Ni2AuSn (P4/mmm) by PBE -> softest optical mode frequency at q = 0 (negative if unstable) 55.93 cm⁻¹
NbMoTe4, sheet, +4% biaxial strain in its plane by LDA -> DOS within ~0.2 eV of EF 0.785 states/eV per atom
AlBiSe3 (R-3c) by PBEsol (remark: doubtful) -> DOS within ~0.2 eV of EF 0.125 states/eV per atom
LiK5Se3 (P-62m) by PBE -> a-axis lattice constant 8.786 Å, unit cell dimension c 4.861 Å, ρ 2.245 g/cm3, mean NN distance 2.948 Å, min. Se–1NN distance 2.501 Å, largest Se–ligand distance in the first coordination shell 2.501 Å
Ga3In3N4As2 (P3m1) by PBE -> volume per atom 17.7 A^3/atom
Sn2MnMgH6 (Amm2) by PBEsol -> net magnetic moment μ 0.25 μB/atom
GaTlSeTe (Ima2) by PBE -> energy relative to the ordered Fmmm structure 1.875 meV atom⁻¹
wurtzite AlAs (P6_3mc), +4.5% shear strain between [0001] and [11-20] by GW (G0W0 from PBEsol) -> calculated VBM–CBM gap 2.17 eV [experiment: unstrained AlAs (F-43m): band gap = 2.16 eV (298 K)]
Co4CaO8 (R-3m) by PET-OMat-S (machine-learned potential) -> volume per atom 11.7 A^3/atom
HfZrO4 (Pmmn), -1% uniaxial strain along [100] by LDA -> a-axis lattice constant 3.509 Å, lattice constant b 3.566 Å, unit cell dimension c 10.20 Å, ρ 8.685 g/cm3, mean NN distance 2.059 Å, min. Zr–1NN distance 2.060 Å
La2S2Te (I4/mmm), at 4 GPa by GW (G0W0 from PBE) -> calculated VBM–CBM gap 1.54 eV
beta-RuTa by PBE -> DOS within ~0.2 eV of EF 1.535 states/eV per atom, Fermi velocity averaged over the Fermi surface 3.213 10⁵ m/s
GaIn3Sc4N8 (Pm) by r²SCAN -> E_form -1.07 eV atom⁻¹
C2Si (P3m1), -3.6% biaxial strain in the (0001) plane by PBEsol -> calculated VBM–CBM gap 0.69 eV
SnZrGeSi3N8 (R3m), +2.4% uniaxial strain along [0001] by GLLB-SC -> directional harmonic mean hole mass ⟨1/mh*⟩⁻¹ 0.449 m_e
AgNS2 (Imm2) by PBE+D3(BJ) -> DOS within ~0.2 eV of EF 0.429 states/eV per atom, Fermi velocity averaged over the Fermi surface 4.846 10⁵ m/s
Au2SbAsO8 (C2) by PBE (remark: doubtful) -> unit cell dimension c 7.614 Å
Cu2CsCl3 (Cmcm), +1.5% biaxial strain in the (001) plane by r²SCAN -> a-axis lattice constant 9.958 Å, lattice constant b 12.40 Å, unit cell dimension c 5.199 Å, ρ 3.792 g/cm3, mean NN distance 2.514 Å, min. Cs–1NN distance 3.522 Å [experiment: Cu2CsCl3 (Cmcm): a = 9.49, b = 11.88, c = 5.61 Å (diffraction, on the paper's own axes)]
ZnO, -2% uniaxial strain along [1-100] by HSE06@PBE -> calculated VBM–CBM gap 2.65 eV [experiment: unstrained ZnO (adamantine, P63mc): band gap = 3.3 eV (300 K)]
Zn2MgS3 (Pmn2_1) by HSE06@PBE -> calculated VBM–CBM gap 3.63 eV
Mn2LiNaTe4 (Pm) by PBE -> E_form -0.32 eV atom⁻¹
Ge2Si9C (P3m1) by PET-MAD-S 1.6 (machine-learned potential) -> E_form 0.18 eV atom⁻¹
PtTiSi (F-43m), -0.8% biaxial strain in the (001) plane by r²SCAN -> volume per atom 16.7 A^3/atom
GeBi2STe3, sheet, +4.5% uniaxial strain in its plane, at right angles to a shortest lattice vector by PBE (remark: doubtful) -> ionization potential (IP) 5.31 eV